Simulation summary

| Compound | Symmetry | Theory | Remark | Result | measured |
|---|---|---|---|---|---|
| RbHIBr | Pm | r2SCAN + spin-orbit coupling | - | valence-band spin-splitting energy 0.00 meV; VB spin-splitting coefficient α 0.06 eV Å; conduction band spin-splitting energy 0.00 meV; k-linear conduction-band spin-splitting coefficient 0.09 eV Å | - |
| Bi4CsF13 | I-4 | r2SCAN meta-GGA | - | mean Bader atomic volume of cesium 32.2 Å³; mean Bader atomic volume of bismuth 17.2 Å³; mean Bader atomic volume of fluorine 14.0 Å³ | - |
| CoGdSi3 | I4mm | r2SCAN meta-GGA | - | ρλ product along the least favorable axis 32.2 ×10⁻¹⁶ Ω m² | - |
| LT-TiTbGe | - | r2SCAN meta-GGA | - | terbium 5d density of states at the Fermi energy per eV per terbium atom 0.50; titanium 3d density of states at the Fermi energy per eV per titanium atom 0.45; germanium 4s density of states at the Fermi energy per eV per germanium atom 0.003; germanium 4p density of states at the Fermi energy per eV per germanium atom 0.10 | - |
| ZnRb2PH | P2_1/m | r2SCAN+rVV10 | - | electron effective mass along the b axis 0.47 m0; electron effective mass at 8° from the normal to the bc plane 0.51 m0; electron effective mass at 8° from the c axis 0.67 m0 | - |
| YAu2Al4Si | P4/nmm | r2SCAN meta-GGA | - | density of states at the Fermi energy including spin-orbit interaction 0.17 per eV per atom | - |
| Sc6PN2S3 | C2/m | r2SCAN meta-GGA | - | R at λ = 450 nm 23 %; R at λ = 550 nm 20 %; R at λ = 633 nm 22 %; R at λ = 650 nm 23 % | - |
| Nd2Te3 (neodymium(III) telluride) | Pnma | r2SCAN+rVV10 | - | average volume per atom 32.5 Å^3/atom | volume = 31.72 Å³/atom (153 K, diffraction) |
| AuTi3N | Cmcm | r2SCAN meta-GGA | - | interband imaginary permittivity ε″ at 3 eV 13; interband imaginary permittivity ε″ at 5 eV 7.8 | - |
| Cu2YLiAs2 | P-3m1 | r2SCAN meta-GGA | - | average volume per atom 16.4 Å^3/atom | - |
| PdZnSr2O5 | Cmc2_1 | r2SCAN meta-GGA | - | Zn 3d electron count per atom (filled states) 9.9; band center ε_3d − E_VBM of occupied Zn states -4.84 eV; Pd 4d electron count per atom (filled states) 8.0; band center ε_4d − E_VBM of occupied Pd states -3.88 eV; O 2p electron count per atom (filled states) 5.1; band center ε_2p − E_VBM of occupied O states -2.40 eV | - |
| PaHSeBr | R3m | r2SCAN+rVV10 | - | Pugh ratio (K/G) 1.71; speed of sound (longitudinal) 3.00 km/s; sound velocity vT (shear mode) 1.72 km/s; Debye-averaged speed of sound 1.91 km/s; characteristic Debye temperature Θ 201 K; minimum lattice thermal conductivity κ_min 0.45 W/m-K | - |
| PdNiRbF6 | C2 | r2SCAN+U | - | magnetic moment on the nickel atom 1.74 Bohr magnetons; magnetic moment on the palladium atom 0.62 Bohr magnetons | - |
| Sr2Pd4AgGe3 | P-4m2 | r2SCAN meta-GGA | - | Drude plasma energy ħΩ_p 4.60 eV; root mean square (RMS) electron velocity on the Fermi surface 6.00 ×10⁵ m/s; ρλ 14.3 ×10⁻¹⁶ Ω m²; lowest Drude plasma frequency 3.44 eV; ωp,max 5.08 eV; best-axis ρλ 11.6 ×10⁻¹⁶ Ω m² | - |
| PuLiSe2 | R-3m | HSE06 hybrid DFT | - | computed band gap Eg 1.32 eV | - |
| CuSr2Ge | P2_1/m | r2SCAN meta-GGA | - | magnetic moment 0.09 μB/atom | - |
| Pb2MgLi | P4/mmm | r2SCAN meta-GGA | - | L* 96; a* value -5; b* value 16; C* 17 | - |
| SnAuRh2 | Fm-3m | r2SCAN meta-GGA | - | DOS(EF) 0.31 per eV per atom | - |
| RbCeCdTe3 | Cmcm | r2SCAN+rVV10 | - | me* 21.00 m0 | - |
| BiPd3 | Pmmn | r2SCAN meta-GGA | - | average volume per atom 17.3 Å^3/atom | - |
| Al3Pt4ScCa2 | P-4m2 | r2SCAN meta-GGA | - | interband imaginary permittivity ε″ at 0.5 eV 84; interband imaginary permittivity ε″ at 0.75 eV 56; interband imaginary permittivity ε″ at 1 eV 37; interband imaginary permittivity ε″ at 1.25 eV 28; interband imaginary permittivity ε″ at 1.5 eV 24; interband imaginary permittivity ε″ at 2 eV 11 | - |
| Pd2RhCa4 | R-3m | r2SCAN meta-GGA | - | mean Bader atomic volume of calcium 15.2 Å³; mean Bader atomic volume of rhodium 29.4 Å³; mean Bader atomic volume of palladium 39.5 Å³ | - |
| PtNiCoFe | Pmmm | r2SCAN meta-GGA | metallic, and in good metals electrons carry most of the heat | Pugh ratio (K/G) 2.16; speed of sound (longitudinal) 5.25 km/s; sound velocity vT (shear mode) 2.81 km/s; Debye-averaged speed of sound 3.14 km/s; characteristic Debye temperature Θ 405 K; minimum lattice thermal conductivity κ_min 1.1 W/m-K | - |
| Fe3PdP4 | Pm | r2SCAN meta-GGA | - | mean Bader atomic volume of iron 9.4 Å³; mean Bader atomic volume of palladium 14.1 Å³; mean Bader atomic volume of phosphorus 13.6 Å³ | - |
| AlGa2BiO6 | C2/c | r2SCAN meta-GGA | - | formation energy from the elements -2.10 eV per atom | - |
| GaIr2Ni5Si2 | P4/mbm | r2SCAN meta-GGA | - | Ga 4p electron count per atom (filled states) 2.4; mean energy of the filled gallium 4p states measured from the Fermi level -4.34 eV; Si 3p electron count per atom (filled states) 2.9; mean energy of the filled silicon 3p states measured from the Fermi level -5.41 eV | - |
| LuRbSe2 | R-3m | r2SCAN+rVV10 shifted to the HSE06 gap | - | ordinary-ray index of refraction at a wavelength of 589 nm 2.46; refractive index for 589 nm light polarised parallel to the c-axis 2.33 | - |
| Ru2VSc | P4/mmm | r2SCAN meta-GGA | - | ρλ product along the least favorable axis 23.7 ×10⁻¹⁶ Ω m² | - |
| Al2Ir2CoFeHf2 | P-4m2 | r2SCAN meta-GGA | - | Hf 5d electron count per atom (filled states) 3.1; mean energy of the filled hafnium 5d states measured from the Fermi level -3.37 eV; Fe 3d electron count per atom (filled states) 7.0; mean energy of the filled iron 3d states measured from the Fermi level -1.63 eV; Co 3d electron count per atom (filled states) 7.9; mean energy of the filled cobalt 3d states measured from the Fermi level -2.21 eV | - |
| NaTlRuCl6 | C2 | r2SCAN+rVV10 | - | Vzz(Na) -0.61 ×10²¹ V/m²; ηQ(Na) 0.79; Na quadrupolar coupling constant CQ (absolute value) 1.54 MHz; highest Na NQR frequency 0.848 MHz; Vzz(Ru) 19.5 ×10²¹ V/m²; ηQ(Ru) 0.36 | - |
| KRbSiOSeS | P-1 | r2SCAN+rVV10 | - | average QTAIM charge of Rb 0.83 e; average QTAIM charge of K 0.83 e; average QTAIM charge of Si 2.90 e; average QTAIM charge of O -1.69 e; average QTAIM charge of Se -1.39 e; average QTAIM charge of S -1.48 e | - |
| Ga2ZnSrSi | Imm2 | r2SCAN meta-GGA | - | computed band gap Eg 0.00 eV | - |